DFT results

Crystal  Symmetry  Case  Functional  Remark  Result  experiment
yttrium ruthenium antimonide (Y<sub>3</sub>Ru<sub>4</sub>Sb)  No. 166  -  DFT-r2SCAN  -  mean density of states in a window of roughly ±0.2 eV centred on E<sub>F</sub> 0.493 states/eV per atom  -
Cr8Os  I4/mmm  -  DFT (LDA)  -  mean density of states in a window of roughly ±0.2 eV centred on E<sub>F</sub> 1.013 states/eV per atom  -
In<sub>2</sub>Zr<sub>2</sub>Se<sub>3</sub>S<sub>3</sub>  No. 6  (001) plane strained biaxially by +3%  DFT-PBEsol  -  mean density of states in a window of roughly ±0.2 eV centred on E<sub>F</sub> 0.616 states/eV per atom; strain energy per atom 6.365 meV atom⁻¹; average in-plane stress (tensile positive) 1.286 GPa  -
Au5Ag  P-62m  -  DFT-HSE06  -  mean density of states in a window of roughly ±0.2 eV centred on E<sub>F</sub> 0.227 states/eV per atom  -
zirconium selenide (Zr<sub>3</sub>Se<sub>2</sub>)  No. 139  at 3 GPa  rVV10  -  mean density of states in a window of roughly ±0.2 eV centred on E<sub>F</sub> 0.443 states/eV per atom  -
Y3C  R-3m  -  DFT-PBEsol  -  mean density of states in a window of roughly ±0.2 eV centred on E<sub>F</sub> 1.068 states/eV per atom; Fermi-surface average of v<sub>F</sub> 1.940 10⁵ m/s  -
Sr2Pd2GeSi  P4mm  -  DFT-HSE06  -  mean density of states in a window of roughly ±0.2 eV centred on E<sub>F</sub> 0.534 states/eV per atom  -
Ti<sub>3</sub>Co<sub>5</sub>Al<sub>2</sub> intermetallic  No. 123  (001) plane strained biaxially by -1.2%  DFT-r2SCAN  -  mean density of states in a window of roughly ±0.2 eV centred on E<sub>F</sub> 0.362 states/eV per atom; degree of spin polarisation around E<sub>F</sub> 75.22 %; maximum atom-resolved spin moment 1.281 μB  -
elemental bromine  No. 71  -  PBEsol+D3(BJ)  -  mean density of states in a window of roughly ±0.2 eV centred on E<sub>F</sub> 0.511 states/eV per atom; Fermi-surface average of v<sub>F</sub> 8.592 10⁵ m/s; relative energy vs. the Cmce polymorph 67.53 meV atom⁻¹  -
TiMnRh<sub>2</sub> intermetallic  No. 123  -  WC  not the ground state  mean density of states in a window of roughly ±0.2 eV centred on E<sub>F</sub> 0.820 states/eV per atom; Fermi-surface average of v<sub>F</sub> 3.419 10⁵ m/s; degree of spin polarisation around E<sub>F</sub> 5.49 %; maximum atom-resolved spin moment 3.291 μB; E<sub>MCA</sub> (positive: easy axis, negative: easy plane) 0.007 meV atom⁻¹; volumetric magnetocrystalline anisotropy K<sub>mc</sub> (positive for easy axis, negative for easy plane) 0.085 MJ/m³  -
magnesium scandium arsenide (Mg<sub>2</sub>ScAs<sub>2</sub>)  No. 164  -  DFT (LDA)  -  mean density of states in a window of roughly ±0.2 eV centred on E<sub>F</sub> 0.458 states/eV per atom  -
TaRh<sub>3</sub> intermetallic  No. 194  -  DFT-r2SCAN  -  mean density of states in a window of roughly ±0.2 eV centred on E<sub>F</sub> 0.644 states/eV per atom  -
cobalt metal  No. 223  -  DFT-HSE06  doubtful: the run may have ended in a false, metastable or unconverged electronic or spin state  mean density of states in a window of roughly ±0.2 eV centred on E<sub>F</sub> 0.368 states/eV per atom; degree of spin polarisation around E<sub>F</sub> -43.21 %; C<sub>11</sub> 242.0 GPa; C<sub>12</sub> 57.86 GPa; C<sub>44</sub> -43.03 GPa; maximum atom-resolved spin moment 2.219 μB  Co (P63/mmc): ordered moment = 1.71 μB (powder, for Co)
Sc3Hf2N4  R-3m  +1% uniaxial strain along [0001], other dimensions held  r2SCAN+D3(BJ)-ATM  -  mean density of states in a window of roughly ±0.2 eV centred on E<sub>F</sub> 0.314 states/eV per atom; strain energy per atom 1.331 meV atom⁻¹; uniaxial stress (+ tensile, − compressive) 3.198 GPa  -
Sr<sub>4</sub>In<sub>5</sub>La intermetallic  No. 123  -  DFT-r2SCAN  -  mean density of states in a window of roughly ±0.2 eV centred on E<sub>F</sub> 0.533 states/eV per atom  -
ε-trinickel nitride  -  +3% biaxial strain in (10-10), no Poisson relaxation  DFT-r2SCAN  -  mean density of states in a window of roughly ±0.2 eV centred on E<sub>F</sub> 0.623 states/eV per atom; strain energy per atom 23.77 meV atom⁻¹; average in-plane stress (tensile positive) 12.09 GPa  -
6R-tantalum(IV) selenide  -  +1% [11-20] uniaxial strain  TPSS  -  mean density of states in a window of roughly ±0.2 eV centred on E<sub>F</sub> 0.623 states/eV per atom  -
MnP-type zirconium monotelluride  No. 62  at 3 GPa  LAK  -  mean density of states in a window of roughly ±0.2 eV centred on E<sub>F</sub> 0.371 states/eV per atom  -
diiron carbide  No. 140  -  DFT (LDA)  -  mean density of states in a window of roughly ±0.2 eV centred on E<sub>F</sub> 1.250 states/eV per atom; degree of spin polarisation around E<sub>F</sub> -6.22 %; maximum atom-resolved spin moment 1.257 μB  -
WCo<sub>7</sub> intermetallic  No. 225  +2% biaxial strain in (001), no Poisson relaxation  v2-sregTM  -  mean density of states in a window of roughly ±0.2 eV centred on E<sub>F</sub> 0.861 states/eV per atom; degree of spin polarisation around E<sub>F</sub> -73.31 %; maximum atom-resolved spin moment 2.040 μB  -
Zr<sub>4</sub>HfSiN<sub>2</sub>  No. 187  -  DFT-PBEsol  -  mean density of states in a window of roughly ±0.2 eV centred on E<sub>F</sub> 0.576 states/eV per atom  -
CaCuAsF  No. 129  constrained to the SrCuAsF lattice  DFT-PBEsol  -  mean density of states in a window of roughly ±0.2 eV centred on E<sub>F</sub> 0.419 states/eV per atom  -
Hf<sub>2</sub>TiSe<sub>4</sub>Te<sub>2</sub>  No. 12  -  r2SCAN+D3(BJ)  -  mean density of states in a window of roughly ±0.2 eV centred on E<sub>F</sub> 0.224 states/eV per atom  -
chromium platinum cobalt phosphide (CrPt<sub>4</sub>CoP)  No. 123  constrained to the CrPt<sub>4</sub>PdP lattice  DFT-HSE06  -  mean density of states in a window of roughly ±0.2 eV centred on E<sub>F</sub> 0.366 states/eV per atom; degree of spin polarisation around E<sub>F</sub> 32.77 %; maximum atom-resolved spin moment 3.348 μB  -